crystal & symmetry & method & volume [Å³ per atom] & experiment \\
\hline
Na3SnAs3 & Cm & r2SCAN+rVV10 & 25.2 & - \\
BiCMg₂Sc & P4/mmm & DFT (r2SCAN) & 18.3 & - \\
Nb₁₁Ru & Immm & DFT (r2SCAN) & 17.6 & - \\
Ce₂P₆Sr₃U & C2/m & r2SCAN+rVV10 & 26.4 & - \\
ZrCrPt14 & P4/mmm & DFT (r2SCAN) & 15.4 & - \\
Al₂MoRh₃ & P4/mmm & DFT (r2SCAN) & 13.6 & - \\
CoRuS₄ & P2₁/c & DFT (r2SCAN) & 14.6 & - \\
C₃H₉B₃Cl₉N₃Si₃ & R3c & r2SCAN+rVV10 & 16.2 & volume 17.36 Å³/atom (diffraction) \\
CuIr₂Nb & I4/mmm & DFT (r2SCAN) & 14.5 & - \\
MgRu2Si2 & P4/mbm & DFT (r2SCAN) & 13.8 & - \\
La2Co2Ni & C2/m & DFT (r2SCAN) & 19.6 & - \\
Fr3InSb2 & Ibam & r2SCAN+rVV10 & 48.1 & - \\
scandium phosphate (ScPO₄) & P6₄22 & DFT (r2SCAN) & 17.8 & ScPO4 (I41/amd): volume 10.43 Å³/atom (diffraction) \\
C₂₁H₁₆O & P1̄ & r2SCAN+rVV10 & 9.3 & - \\
B₃Mo₅ & I4/mcm & DFT (r2SCAN) & 11.7 & - \\
Bi₂Na₈Te & Immm & r2SCAN+rVV10 & 28.5 & - \\
ClCsO₂Se & P2₁/m & DFT (r2SCAN) & 26.9 & - \\
B2 CdLu & - & DFT (r2SCAN) & 24.2 & - \\
Ag₈SnZn₂ & P2/m & DFT (r2SCAN) & 18.1 & - \\
CaLa₂Sb₄Y & P2/m & r2SCAN+rVV10 & 32.8 & - \\
CaCl₈Fe₂Rb & C2/m & r2SCAN+U+rVV10 & 29.1 & - \\
Cu₄Mg₄Y₃ & Immm & DFT (r2SCAN) & 20.7 & - \\
MgGa2Br8 & C2/m & r2SCAN+rVV10 & 30.6 & - \\
As₂Ni₅Sn & Immm & DFT (r2SCAN) & 13.4 & - \\
LiO₅PTe & P1̄ & DFT (r2SCAN) & 12.5 & - \\
InTa₃ & P4/mmm & DFT (r2SCAN) & 18.7 & - \\
Ta₅TiW₄ & P4/mmm & DFT (r2SCAN) & 17.0 & - \\
Bi₂Ga₂Sc₅ & Cmce & DFT (r2SCAN) & 23.0 & - \\
Mo₉Ta₂ & C2/m & DFT (r2SCAN) & 16.0 & - \\
CuOsZr₃ & Cmcm & DFT (r2SCAN) & 18.6 & - \\
pure-silica ZSM-23 (SiO₂) & Pmmn & DFT (r2SCAN) & 18.1 & SiO2 (P3221): volume 12.58 Å³/atom (298 K, diffraction) \\
C₂₆H₂₀N₂O₄S₄ & P1̄ & r2SCAN+rVV10 & 10.4 & - \\